Simulation summary

formula & space group & functional & remark & bulk modulus B [GPa] & measured \\
\hline
Ge3 Mo1 Zr4 & No. 140 & PET-OMat-S (machine-learned potential) & - & 134 & - \\
Ca1 O3 & No. 41 & MACE-MPA-0 (machine-learned potential) & - & 80 & - \\
mercury(II) selenide (HgSe) & No. 62 & PET-OMat-S+D3(BJ) (machine-learned potential) & - & 23 & HgSe (F-43m): bulk modulus 50 GPa \\
Al1 As2 B3 P2 & No. 156 & MACE-MPA-0 (machine-learned potential) & doubtful: it relaxed to a cell whose proportions differ from the given one's by over 8% & 103 & - \\
ordered Li$_{0.5}$Na$_{0.5}$PbBr$_{2.5}$Cl$_{0.5}$ & No. 1 & PET-OMat-S+D3(BJ) (machine-learned potential) & - & 21 & - \\
Cu5 Sc1 Y4 & No. 123 & MACE-MPA-0 (machine-learned potential) & - & 73 & - \\
Ta3NbCo2Si4 & C2 & PET-OMat-S (machine-learned potential) & - & 215 & - \\
La1 P1 S1 Y1 & No. 160 & GGA-PBEsol & - & 89 & - \\
Co2 Ni4 Pt3 & No. 12 & PET-OMat-S (machine-learned potential) & - & 193 & - \\
ordered Hf$_{0.5}$Ti$_{0.5}$In$_{0.5}$Al$_{0.5}$ & No. 139 & HISS & - & 114 & - \\
NbTeSeI2 & C2/m & MACE-MPA-0+D3(BJ) (machine-learned potential) & - & 30 & - \\
Al4 Co1 Ni5 Ta2 & No. 139 & MACE-MPA-0 (machine-learned potential) & - & 180 & - \\
Ba1 O3 Pd1 & No. 12 & GGA-PBEsol & - & 83 & - \\
Ni3 Ru2 Si5 & No. 65 & r2SCAN meta-GGA & - & 231 & - \\
Ba3In2Bi4 & C2/m & GGA-PBEsol & - & 29 & - \\
Pt1 Rh1 Ti1 Zn1 & No. 119 & GGA-PBEsol & - & 217 & - \\
BeGeSb2 & I-42d & PET-OMat-S (machine-learned potential) & - & 52 & - \\
Au3 Ba2 Ge1 Zn4 & No. 115 & HSEsol & - & 66 & - \\
ordered Cu$_2$Sn$_{0.5}$Si$_{0.5}$Te$_3$ & No. 8 & MACE-MPA-0 (machine-learned potential) & - & 46 & - \\
Ge2 P4 Ru1 Sn2 & No. 1 & PET-OMat-S (machine-learned potential) & - & 85 & - \\
RuCuZn2 & R-3m & GGA-PBEsol & - & 169 & - \\
Sr2TaNbN2O4 & I4 & HSE06 hybrid DFT & - & 127 & - \\
Ba3CaO4 & Pm-3m & DFT-LDA & - & 91 & - \\
Ca3 Ge1 N3 & No. 148 & GGA-PBEsol & - & 81 & - \\